Computed values

At the MS2 level, CaBi2 (Cmcm) shows a cell parameter a of 4.757 Å, a unit cell dimension b of 16.885 Å and a lattice parameter c of 4.506 Å. In the lab, it shows a = 4.697, b = 17.069, c = 4.613 Å (diffraction, on the paper's own axes).
According to rev-vdW-DF2, orthorhombic Ag2NbS8P2 (#62) has a ΔEf of -0.4 eV atom⁻¹.
At the vdW-DF-cx level, Ti4Ni2O (Fd-3m) shows a K0 of 184 GPa.
According to DFT (PBE), hexagonal Ta4CaO11 (#182) has a ΔEf of -2.9 eV atom⁻¹.
At the hybrid DFT (HSE06) level, tetragonal La3Si2 (#127) shows an average volume per atom of 28 Å^3/atom.
According to LAK, vulcanite CuTe (#59) has a cell parameter a of 3.368 Å, a unit cell dimension b of 4.093 Å and a lattice parameter c of 7.407 Å. Experimentally, it has a = 3.154, b = 4.093, c = 6.962 Å (vulcanite, orthorhombic Pmmn, on the paper's own axes).
According to HSEsol, hexagonal Cs3As (#185) has a cell parameter a of 10.671 Å and a lattice parameter c of 11.066 Å. In the lab, it shows a = 10.783, c = 11.147 Å (single crystal, 293 K, single-crystal X-ray diffraction).
At the B3LYP level, paratellurite (TeO2) shows an ε(0) of 21. Experiment gives TeO2 (P41212) a static permittivity of 23.4 (single crystal, 298 K).
According to MS2, Mn2Mo3O8 (P63mc) has an average volume per atom of 11 Å^3/atom. Experiment gives it a volume of 11.50 Å³/atom (diffraction).
At the r2SCAN+D3 level, cubic Laves phase Rh2Y shows a ΔEf of -0.8 eV atom⁻¹. In experiments on it, the formation enthalpy is -196 kJ/mol, or -0.678 eV per atom (by direct-synthesis calorimetry).
According to DFT (r2SCAN), Sc2Co (I4/mcm) has a cell parameter a of 6.333 Å and a lattice parameter c of 5.617 Å. Experiment gives it a = 6.374, c = 5.616 Å (CuAl2 type).
According to DFT (r2SCAN), PbCl2-type SnCl2 has an energy of cohesion of 3.09 eV atom⁻¹. When it is measured, the cohesive energy is 870.6 kJ/mol (enthalpy of atomisation at 298.15 K).
At the PBE+D3 level, Pt2Si (I4/mmm) shows a ΔEf of -0.7 eV atom⁻¹. As measured, it has a formation enthalpy of -0.73719 eV/atom.
According to DFT (r2SCAN), V6O13 (C2/m) has a ΔEf of -2.6 eV atom⁻¹. In the lab, it shows a formation enthalpy of -1062 kcal/mol (298 K).
According to r2SCANh, hexagonal Laves phase Os2Sc has a ΔEf of -0.4 eV atom⁻¹.
At the r2SCAN+rVV10, under hydrostatic pressure level, chalcopyrite CuGaS2 (I-42d) shows a K0 of 90 GPa. Experimentally, it has a bulk modulus of 97 GPa.
According to vdW-DF2, h-MnLuO3 (#185) has a cell parameter a of 6.155 Å and a lattice parameter c of 11.659 Å. Experiment gives it a = 6.048, c = 11.383 Å (hexagonal, 298 K, synchrotron powder XRD).
According to RPBE, geikielite (MgTiO3) (R-3) has a K0 of 147 GPa. When it is measured, the bulk modulus is 161 GPa (single crystal, high-pressure single-crystal X-ray diffraction).
At the SCAN level, cubic IrCr3 (#223) shows a μ_spin(Cr) of 1.76 Bohr magnetons.
At the r2SCAN+rVV10 level, euclase (BeAlSiO5H) shows a K0 of 159 GPa. In experiments on it, the bulk modulus is 159 GPa (euclase, single crystal, isothermal, pressure derivative assumed 4, static compression).
At the PBE+D3 level, Sc5Sn3 (P63/mcm) shows a magnetic moment of 0.0 μ_B/atom.
At the DFT (PBEsol) level, pyrite-type RuS2 (#205) shows a computed minimum direct band gap of 0.75 eV. As measured, it has a smallest direct gap of 1.85 eV.
According to revPBE, C15 Zn2Zr has an average volume per atom of 17 Å^3/atom. When it is measured, the volume is 16.86 Å³/atom (diffraction).
At the RPBE level, Ba2V2Te2O11 (P21/m) shows an average volume per atom of 18 Å^3/atom. In the lab, it shows a volume of 16.18 Å³/atom (293 K, diffraction).